DFT results

The (100) surface of Au2Cu5 [C2/m] (8.7 Å film) was studied in DFT-PBE, where its density of states within about 0.2 eV of the Fermi level equals 0.278 states/eV per atom.
Within MS2, a tin substitutional on arsenic (Sn_As) (site 1 of 3) in ordered GaP0.25As0.75 [R3m, No. 160] (1 out of 12) (remark: doubtful: the moment doesn't fit the electron count, so bands are partly filled on this k-mesh) is found to have a net spin moment of the cell of 0.556 μB and a largest spin moment on one atom of 0.138 μB.
A fluorine substitutional on oxygen (F_O) (next to 1 Nb and 1 Ti) in Pb2TiNbO6 [P4/mmm, No. 123] (1 out of 18) was studied in DFT-PBE, where its density of states within about 0.4 eV of the Fermi level equals 0.316 states/eV per atom.
A free-standing 2D crystal of SbBr3 [C2/m, No. 12] (2-layer slab) was studied in RPBE+D3, where its ionization potential equals 6.25 eV.
Ta3CN2 [Amm2] was studied in DFT (LDA), where its density of states within about 0.2 eV of the Fermi level equals 0.219 states/eV per atom.
Within DFT-PBE, antiperovskite Mn3AlN is found to have a density of states within about 0.4 eV of the Fermi level of 0.727 states/eV per atom, a spin polarisation near the Fermi level of -21.53 % and a largest spin moment on one atom of 0.880 μB.
The (11-20) surface of hcp Ir [P63/mmc] (6.9 Å film) was studied in DFT-PBE, where its surface energy equals 2.78 J/m².
Within HSEsol, the (11-20) surface of Mg2Zn3S5 [R3m] (7.7 Å film) is found to have a computed band gap of 3.90 eV.
the RhCu(11-20) surface [P-6m2, No. 187] (6.7 Å thick layer) was studied in DFT (LDA) (remark: doubtful), where its net moment equals 0.00 μB per atom.
Ni3CuAl4 [Cmmm, No. 65] was studied in DFT (LDA), where its volume equals 11.5 Å³ per atom.
The (11-20) surface of In2BAs3 [P3m1] (6.1 Å film) was studied in DFT-PBE, where its ionization potential equals 4.56 eV.
the ordered In0.5Al0.5Sb(11-20) surface [R3m, No. 160] (9.0 Å thick layer) was studied in DFT-PBEsol, where its mean distance to the nearest neighbour equals 2.704 Å, its distance between the film's outermost nuclei equals 7.644 Å and its shortest distance between two atoms equals 2.660 Å.
Si4Ge3C [P-43m, No. 215] was studied in optB86b-vdW, where its density of states within about 0.4 eV of the Fermi level equals 0.086 states/eV per atom.
A free-standing 2D crystal of alpha-GeSe (2-layer slab) was studied in DFT (LDA), where its electron affinity equals 3.82 eV. As measured, GeSe (Pnma) has an electron affinity of 4.27 eV (ionisation energy less the band gap).
Within DFT-PBE, Ga4SbAs3 [P-43m] is found to have a density of 5.141 g/cm³, a mean distance to the nearest neighbour of 2.528 Å, a lattice constant a of 5.868 Å, a mean distance from As to its 4 nearest neighbours of 2.514 Å and a mean distance from Sb to its 4 nearest neighbours of 2.624 Å.
Ga3AlP3As [R3m] was studied in PET-OMAD-S (machine-learned potential), where its volume equals 20.8 Å³ per atom.
Within DFT (LDA), a gold substitutional on nickel (Au_Ni) in cubic perovskite KNiF3 (1 out of 6) is found to have a net spin moment of the cell of 1.042 μB and a largest spin moment on one atom of 1.459 μB.
A gallium substitutional on germanium (Ga_Ge) in GeSi2N4 [Cc, No. 9] (1 out of 4) was studied in DFT-PBE (remark: doubtful: it includes the strain energy of another functional's geometry), where its substitution energy equals 0.91 eV.
The neutral nickel vacancy (V_Ni) in ThCr2Si2-type KNi2Se2 (25 atoms/cell) was studied in DFT-PBE, where its density of states within about 0.4 eV of the Fermi level equals 1.093 states/eV per atom.
Within DFT-PBE, the (001) surface of rock-salt AlAs [Fm-3m] (10.6 Å film) is found to have a density of states within about 0.2 eV of the Fermi level of 0.370 states/eV per atom.
Within DFT (r2SCAN), ordered In0.25Ga0.75As [Amm2, No. 38] is found to have a volume of 24.2 Å³ per atom.
Within DFT-PBEsol, the FeB-type HfSi(100) surface (6.8 Å thick layer) is found to have a surface energy of 2.67 J/m².
Within PET-MAD-S 1.6 (machine-learned potential), the (10-10) surface of Cu2Al3 [P-3m1] (7.2 Å film) is found to have a surface energy of 1.64 J/m².
The (010) surface of InAlGa2S6 [Cm] (7.4 Å film) was studied in DFT-PBEsol, where its electron affinity equals 4.68 eV.
the ordered K0.8Na0.2Cl(001) surface [I4/m, No. 87] (12.3 Å thick layer) was studied in PBE+D3, where its computed smallest direct gap equals 5.013 eV.
rock-salt ZnO was studied in DFT-PBE, where its computed smallest direct gap equals 2.354 eV. Measurements on ZnO (wurtzite, P63mc) find a band gap of 3.37 eV.
Within DFT-PBE, the (100) surface of InGaS2 [Pmn21] (5.7 Å film) (remark: doubtful: it includes the strain energy of another functional's geometry) is found to have a surface energy of 0.61 J/m².
the B20 MnSi(001) surface (8.9 Å thick layer) was studied in DFT-PBEsol, where its surface energy equals 2.47 J/m².
Within DFT (r2SCAN), ordered YbSe0.75S0.25 [Pm-3m, No. 221] is found to have a transverse speed of sound in a polycrystal of 2.349 km/s and an elastic Debye temperature of 267.7 K.
Within DFT-PBEsol, Al2Ga4P3As3 [P1, No. 1] is found to have a density of 4.198 g/cm³, a mean distance to the nearest neighbour of 2.383 Å, a lattice constant a of 6.803 Å, a lattice constant b of 6.804 Å, a lattice constant c of 6.807 Å and a mean distance from Al to its 4 nearest neighbours of 2.409 Å.
Within DFT-PBEsol, a neutral Se vacancy (next to 4 Cd) in MgCd3Se2Te2 [Pm] (32-atom cell, from the pure elements) is found to have a defect formation energy of 2.66 eV.
Within DFT-PBE, the MgCd2ZnTe4(010) surface [Cm, No. 8] (6.9 Å thick layer) is found to have a surface energy of 0.25 J/m².